MgO (magnesium oxide), (1 1 0)-oriented surface, 10.5 Å thick film; HSE06@PBE; theoretical band gap 3.62 eV; vs experiment: bulk MgO (magnesia, Fm-3m): band gap 7.8 eV
Fe4Ni [C2/m], (100) surface, 17.5 Å film; PBE; theoretical band gap 0.00 eV
rhombohedral lanthanum oxyfluoride; HSE06@PBE; theoretical band gap 6.50 eV
beta-molybdenum disilicide; r²SCAN+D3(BJ); theoretical band gap 0.15 eV
Al2InGaO6 [R3]; GW (G0W0 from PBE); theoretical band gap 4.99 eV
In2Ga3P5 (1 0 0) [Imm2], 6.0 Å thick film; PBE0@PBE; theoretical band gap 1.90 eV; vs experiment: Ga0.6In0.4P (alloy, F-43m): band gap 1.85 eV (approximate; 30-35 nm film made by In ion implantation of GaP(111) and annealing)
wurtzite gallium arsenide; HSE06@PBE; theoretical band gap 0.75 eV; vs experiment: GaAs (cubic, F-43m): band gap 1.42 eV (direct)
ilmenite-type magnesium metagermanate [R-3]; HSEsol; theoretical band gap 5.82 eV; vs experiment: MgGeO3 (Pbca): optical gap 5.68 eV (polycrystal, 295 K, diffuse reflectance)
GeSi4C (11-20) [P3m1], 7.2 Å thick film; LDA; theoretical band gap 0.00 eV
CdMnCl4 [C2/m]; LDA+U; theoretical band gap 2.72 eV
BiSI (bismuth sulfoiodide) [Pnma]; HSE06@PBE; theoretical band gap 2.59 eV; vs experiment: optical gap 1.56 eV (light polarised E parallel to c)
Ba2TiNbS6 [P-3m1]; rev-vdW-DF2; theoretical band gap 0.00 eV